Computed values

compound, symmetry, system, theory, remark, result, lab value
ordered In0.75Ga0.25Se, P3m1, -1.2% uniaxial strain along [1-100], HSE06@PBE, -, computed minimum direct band gap 1.037 eV, -
HS, P6_3mc, -, LDA, -, formation energy per atom 0.12 eV/atom, -
NbSbBr, P3m1, -, PBE+D3(BJ), -, theoretical density 7.071 g/cm^3; mean nearest-neighbour (NN) spacing 2.742 Å; lattice parameter along the a axis 3.244 Å; unit-cell parameter c 7.591 Å; mean Sb-site bond distance (CN = 3) 2.966 Å, -
MgGeO2, P4mm, -, rev-vdW-DF2, -, formation energy per atom -1.82 eV/atom, -
ordered Cd0.5Zn0.5S0.5Se0.5, Pmm2, "+1.6% biaxial strain in the (001) plane, other dimensions held", GLLB-SC, -, hole conductivity effective mass (directional harmonic mean) 0.319 m_0, -
ordered Ba0.5Ca0.5HfO3, Amm2, -, PBEsol, -, theoretical density 7.569 g/cm^3; mean nearest-neighbour (NN) spacing 2.143 Å; lattice parameter along the a axis 4.097 Å; unit-cell edge length b 8.127 Å; unit-cell parameter c 8.307 Å; mean Hf-site bond distance (CN = 5) 2.051 Å, -
MgCl2, P4_2/mnm, -2% biaxial strain in the (001) plane, PBE, -, lattice parameter along the a axis 5.894 Å; unit-cell parameter c 3.793 Å; theoretical density 2.400 g/cm^3; mean nearest-neighbour (NN) spacing 2.507 Å; shortest Cl–neighbor distance in the first coordination shell 2.507 Å; longest Cl–neighbour distance in the first coordination sphere 2.527 Å, "unstrained MgCl2 (rhombohedral, R-3m): density 2.32 g/cm³"
GeSb2Te4, -, sheet, PBEsol, -, mean nearest-neighbour (NN) spacing 2.962 Å; height difference Δz between the highest and lowest atoms 10.75 Å; lattice parameter along the a axis 4.216 Å; mean Sb-site bond distance (CN = 6) 3.060 Å, -
MnFeCo2, P4/mmm, -, PW91, -, net magnetization 2.25 Bohr magnetons per atom, -
WZ InP, -, -, PBEsol, -, theoretical density 4.767 g/cm^3; mean nearest-neighbour (NN) spacing 2.544 Å; lattice parameter along the a axis 4.150 Å; unit-cell parameter c 6.810 Å; d_min(In–any atom) 2.544 Å, "InP (F-43m): density 4.81 g/cm³; InP (P63mc): a = 4.142, c = 6.801 Å (nanostructure, X-ray diffraction)"
ordered W0.5Mo0.5O3, Amm2, +2.25% shear strain between [010] and [001], PBE, doubtful, effective mass of electrons 0.46 m_0, -
Sn2SbBr, P-6m2, -, PET-OMAD-S (machine-learned potential), -, compression modulus 37 GPa, -